First-principles data

the Ca5ZnO6(010) surface in C2/m (5.0 Å thick film) was studied in HISS, where its computed minimum direct energy gap equals 2.669 eV.
Within HSE06+D3, Bi2Te3 in Pnma is found to have a computed minimum direct energy gap of 1.056 eV. Experiment gives Bi2Te3 (R-3m) a smallest direct gap of 0.18 eV.
Within HSE12s+SOC, the Ba2AuN(11-20) surface in R-3m (10.0 Å thick film) is found to have a computed minimum direct energy gap of 0.937 eV.
Within HSE06 hybrid DFT, the Fr2TlRhF6(110) surface in Fm-3m (13.1 Å thick film) is found to have a computed minimum direct energy gap of 3.797 eV.
Rb2PdH2 in I4/mmm was studied in HISS, where its computed minimum direct energy gap equals 2.264 eV.
Within HSE06 hybrid DFT, the ScSeS(100) surface in P-1 (3.7 Å thick film) is found to have a computed minimum direct energy gap of 1.530 eV.
the GaAl2PSb2(010) surface in Cm (6.3 Å thick film) was studied in DFT-LDA, where its computed minimum direct energy gap equals 0.420 eV.
The (001) surface of KBH4 in P42/nmc (9.8 Å film) was studied in HISS, where its computed minimum direct energy gap equals 7.512 eV.
A 2D form of SiSbTe3 in R-3 (layer number N = 1) was studied in vdW-DF2, where its computed minimum direct energy gap equals 1.503 eV. Measurements on bulk SiSbTe3 (R-3) find a band gap of 0.6 eV (powder, optical absorption edge).
Within HSE06 hybrid DFT, the Ba2ThCu2S5(010) surface in C2/m (6.1 Å thick film) is found to have a computed minimum direct energy gap of 1.415 eV.
the alpha-LiN3(010) surface (11.5 Å thick film) was studied in TASK, where its computed minimum direct energy gap equals 5.123 eV.
Within HSE06 hybrid DFT, the (100) surface of LuCoO3 perovskite in Pnma (5.4 Å film) is found to have a computed minimum direct energy gap of 2.859 eV.
Within DFT (PBEsol), the (010) surface of Ga3AlN2As2 in Cm (7.1 Å film) is found to have a computed minimum direct energy gap of 0.734 eV.
Within HSE06 hybrid DFT, the CsAuTe(001) surface in Pmma (21.8 Å thick film) is found to have a computed minimum direct energy gap of 1.856 eV.
SnTiO3 in P21/m was studied in DFT (PBEsol), where its computed minimum direct energy gap equals 2.114 eV.
Within GW (G0W0 from PBE), the InAl4As2Sb3(010) surface in Cm (4.3 Å thick film) is found to have a computed minimum direct energy gap of 2.824 eV.
Within optB86b-vdW, the (010) surface of Sr2GeO4 in Fddd (5.2 Å film) is found to have a computed minimum direct energy gap of 2.664 eV.
Within AM05, the CsNaPtAs2(100) surface in Cmcm (6.8 Å thick film) (remark: doubtful) is found to have a computed minimum direct energy gap of 1.135 eV.
Within HSE06 hybrid DFT, the In5PAs3Sb(100) surface in Imm2 (8.7 Å thick film) is found to have a computed minimum direct energy gap of 1.255 eV.
A 2D form of AsSBr in P21/m (layer number N = 1) was studied in HSE06+D3, where its computed minimum direct energy gap equals 2.399 eV.
Within DFT (PBEsol), the Rb4OBr2(100) surface in I4/mmm (13.5 Å thick film) is found to have a computed minimum direct energy gap of 0.583 eV.
the PbSnSe2(100) surface in P4/nmm (8.7 Å thick film) was studied in rev-vdW-DF2, where its computed minimum direct energy gap equals 0.818 eV.
Within DFT-LDA, hexagonal La2O3 is found to have a computed minimum direct energy gap of 3.833 eV. In experiments on La2O3 (C-form, Ia-3), the optical gap is 5.6 eV (film, onset of strong absorption, UV absorption edge).
Within HISS, the RbHgF2Br(110) surface in P21/m (3.9 Å thick film) is found to have a computed minimum direct energy gap of 5.153 eV.